Simulation summary

When tetragonal LaBiSe in P4/nmm is calculated with r²SCAN, the density is 7.92 g/cm³, the energy above competing phases is 6 meV/atom, the cohesive energy is 4.56 eV/atom and the states at Fermi level is 0.05 per eV per atom.
We ran r2SCANh on Rb3GaO3 in C2/m and found that its static permittivity is 9.
Measurements on Cr5S6 (P-31c) find a volume of 16.21 Å³/atom (diffraction). When murchisite (Cr5S6) in P-31c is calculated with r²SCAN, the volume is 17 Å³/atom.
We ran r2SCAN+rVV10, Reuss's bound at 300 K on tetragonal NaSn4Se5 in I4/m and found that its Reuss bulk modulus at 300 K by r2SCAN is 44.5 GPa.
We ran HSE06 on rhombohedral CdIn4As4Se in R3m and found that its calculated least direct gap is 0.37 eV and its calculated band gap with spin-orbit coupling is 0.24 eV.
When rhombohedral ordered Hf0.5Zr0.5N in R-3m is calculated with GGA-PBEsol, the net moment is 0.0 μB/atom.
Experiment gives KErTe2 (R-3m) a volume of 34.06 Å³/atom (diffraction). When rhombohedral KErTe2 in R-3m is calculated with r²SCAN, the volume is 35 Å³/atom.
We ran r²SCAN on the (10-11) facet of hexagonal LuFe4B in P6/mmm and found that its work function is 3.7 eV.